Simulation summary

Formula & Symmetry & Theory & Volume [Å3/atom] & experimental value \\
\hline
monoclinic LiAuSe2 & C2/m, #12 & r2SCAN+rVV10 & 21.7 & - \\
hexagonal dinickel germanide (Ni2Ge) & P63/mmc, #194 & r2SCAN meta-GGA & 11.5 & - \\
rhombohedral MgAl2Se2S2 & R-3m, #166 & r2SCAN meta-GGA & 22.5 & - \\
C12N2Br2F8 & P21/c & r2SCAN+D4 & 13.4 & volume = 13.56 Å³/atom (100 K, diffraction) \\